Simulation summary

Cr2 F18 Na6 Ti1 (P321) was studied in PBE+U, where its formation energy equals -3.12 eV per atom.
Within SevenNet-l3i5 (machine-learned potential), S4 Sn1 Zr1 (Pc) is found to have a formation energy of -0.79 eV per atom.
As measured, TiCo2Sn (Fm-3m) has a volume of 13.91 Å³/atom (diffraction). Heusler TiCo2Sn was studied in GGA-PBE, where its volume equals 14.1 Å³ per atom.
Ga3 Li1 (Pm-3m) (at the lattice parameters of LiAl3) was studied in GGA-PBEsol (remark: doubtful), where its mean Fermi velocity equals 12.58 10⁵ m/s.
Al1 Bi1 O4 (P3_221) was studied in GGA-PBE, where its calculated smallest direct gap equals 1.461 eV.
Bi1 Rb1 Te2 (P6_3/mmc) was studied in GGA-PBE, where its hole mass (harmonic mean over directions) equals 1.163 m_e, its shear modulus (Hill average) equals 13.87 GPa, its Young's modulus (Hill average) equals 34.98 GPa, its elastic constant C11 equals 41.98 GPa and its elastic constant C12 equals 15.54 GPa.
WReS4 (P-6m2) (at 1 GPa) was studied in HSE, where its magnetic moment equals 0.17 μB per atom.
Measurements on unstrained RuSe2 (Pa-3) find an optical gap of 1.0 eV (298 K). RuSe2 (Pnnm) (-1.6% uniaxial strain along [010]) was studied in GW (G0W0@PBE), where its calculated band gap equals 0.71 eV.